Computed values

At the r2SCAN meta-GGA level, LiTa27O27 [P4/mmm] shows a net spin moment of 0.00 Bohr magnetons per atom.

According to HSE06 hybrid DFT, cubic cobalt(II) oxide [Fm-3m] has a theoretical band gap of 3.52 eV.

At the r2SCAN meta-GGA level, Cu3Au-type TiPt<sub>3</sub> shows a bulk elastic modulus of 259 GPa.

At the r2SCAN meta-GGA level, Ag<sub>2</sub>ZnRuO<sub>4</sub> [C2/m] shows a density of 7.26 g/cm³, an E<sub>compound</sub> − E<sub>competing</sub> phases of 7 meV per atom and an energy of cohesion of 4.02 eV/atom.

According to r2SCAN+rVV10, Li<sub>3</sub>Bi (lithium bismuthide) [P6<sub>3</sub>/mmc] has a G of 23.3 GPa and a Young's modulus of elasticity of 54.2 GPa.

According to r2SCAN meta-GGA, CsTe<sub>3</sub>I [P-1] has a density of 4.41 g/cm³, an E<sub>compound</sub> − E<sub>competing</sub> phases of 37 meV per atom and an energy of cohesion of 2.42 eV/atom.

According to r2SCAN+rVV10, Sn<sub>2</sub>O [P2<sub>1</sub>/c] has a formation enthalpy of -0.90 eV/atom.

According to a Pourbaix diagram (r2SCAN+U, with tabulated energies of ions and oxides), Ca<sub>2</sub>Mn<sub>3</sub>O<sub>8</sub> [C2/m] has a worst-case fractional loss of atoms except O and H by dissolution or volatilisation at pH 14 for potentials from 0.6 to 1.5 V of 100 %, a PBR based on oxygen-containing solid products at the largest decomposition driving force (pH 14, 0.6 to 1.5 V) of 0.00 and a worst-case Pourbaix instability (pH = 14, E = 0.6 to 1.5 V) of 0.10 eV/atom.

According to r2SCAN+rVV10, CuZrSbO5 [Cmc21] has a net spin moment of 0.00 Bohr magnetons per atom.

According to G0W0@HSE06 with spin-orbit coupling, trigonal GST (start: HSE06) has a G₀W₀ margin of the topological class of 0.11 eV and a signed inversion gap at the G0W0 level (negative when bands are inverted) of 0.11 eV.

At the r2SCAN+rVV10 level, Ir<sub>3</sub>Pt<sub>2</sub>P<sub>2</sub> [I4<sub>1</sub>/amd] shows a theoretical band gap of 0.00 eV.

At the G0W0@HSE06 with spin-orbit coupling level, NaGaSn<sub>7</sub> [P-43m] (start: HSE06) shows a G₀W₀ margin of the topological class of 0.57 eV, a signed inversion gap at the G0W0 level (negative when bands are inverted) of -0.57 eV and a lasting inversion energy from one-shot GW of -0.57 eV.

At the r2SCAN meta-GGA level, SrLa<sub>2</sub>ZnO<sub>5</sub> [P4/mmm] shows a net spin moment of 0.00 Bohr magnetons per atom.

At the r2SCAN meta-GGA level, MgAu<sub>3</sub>Al<sub>5</sub> [Imm2] shows a theoretical band gap of 0.00 eV.

At the DFT (PBEsol) level, MoMn<sub>5</sub>C<sub>3</sub> [Cm] shows a G of 108 GPa and a Young's modulus of elasticity of 284 GPa.

At the HSE06 hybrid DFT level, CaTe (calcium telluride) [P6<sub>3</sub>/mmc] shows a theoretical minimum vertical gap between the valence and conduction bands of 3.39 eV.

At the r2SCAN+rVV10 level, La<sub>2</sub>SnSb [Cmcm] shows a bulk elastic modulus of 58 GPa.

At the r2SCAN+U level, FeF3 [Pm-3m] shows a density of 3.27 g/cm³. In experiments on FeF3 (hexagonal), the density is 3.52 g/cm³.

According to r2SCAN+rVV10, CuZnCoFeS<sub>4</sub> [I-4] has a net spin moment of 0.25 Bohr magnetons per atom.

At the r2SCAN meta-GGA level, La4O5 [P-3m1] shows a formation enthalpy of -3.40 eV/atom.

At the r2SCAN meta-GGA level, AlHf<sub>2</sub>O<sub>3</sub> [P2<sub>1</sub>/c] shows a volume of 13.7 Å³/atom.

According to r2SCAN+rVV10, Cs<sub>2</sub>Pb<sub>2</sub>O<sub>3</sub> [I2<sub>1</sub>3] has a bulk elastic modulus of 24 GPa.

According to r2SCAN+rVV10, In<sub>8</sub>As<sub>7</sub>P [F-43m] has a density of 5.51 g/cm³, an E<sub>compound</sub> − E<sub>competing</sub> phases of 2 meV per atom and an energy of cohesion of 3.24 eV/atom.

According to HSE06 hybrid DFT, K6Ag6BrF23 [Cm] has a theoretical minimum vertical gap between the valence and conduction bands of 2.27 eV and a bandgap calculated with spin–orbit coupling (SOC) of 2.13 eV.

At the r2SCAN meta-GGA level, Sr<sub>3</sub>ZrSe<sub>5</sub> [Pnma] shows a density of 4.41 g/cm³, an E<sub>compound</sub> − E<sub>competing</sub> phases of 120 meV per atom and an energy of cohesion of 4.63 eV/atom.

At the r2SCAN+rVV10 level, VSb<sub>3</sub>S<sub>6</sub> [P2<sub>1</sub>/m] shows a net spin moment of 0.00 Bohr magnetons per atom.

According to r2SCAN+rVV10, FePb<sub>2</sub>Sb [P-1] has a formation enthalpy of 0.03 eV/atom.

At the r2SCAN meta-GGA level, K2Gd3YCl8 [P-1] shows a largest atomic magnetic moment of 7.19 Bohr magnetons, a saturation magnetic polarisation J<sub>s</sub> of 0.00 T and an E(lowest non-FM order) − E(FM) of -43 meV per magnetic atom.

At the r2SCAN meta-GGA level, Mn<sub>3</sub>B [Cmcm] shows a net spin moment of 0.00 Bohr magnetons per atom.

According to r2SCAN meta-GGA, SrZr(BO<sub>3</sub>)<sub>2</sub> [R-3] has a G of 48 GPa and a Young's modulus of elasticity of 127 GPa.

According to r2SCAN+rVV10, PtSc<sub>2</sub>S<sub>4</sub> [P-1] has a volume of 20.4 Å³/atom.

At the r2SCAN+rVV10 level, AgGaSnO2 [P-3] shows a density of 7.16 g/cm³, an E<sub>compound</sub> − E<sub>competing</sub> phases of 148 meV per atom, an energy of cohesion of 4.29 eV/atom and an electronic density of states at the Fermi level N(E<sub>F</sub>) of 0.08 per eV per atom.